Crystal  Symmetry  Theory  Volume [Å³ per atom]  expt.
Fe₃Pt  P4/mmm  r2SCAN  13.1  Fe3Pt (Pm-3m): volume = 12.97 Å³/atom (diffraction)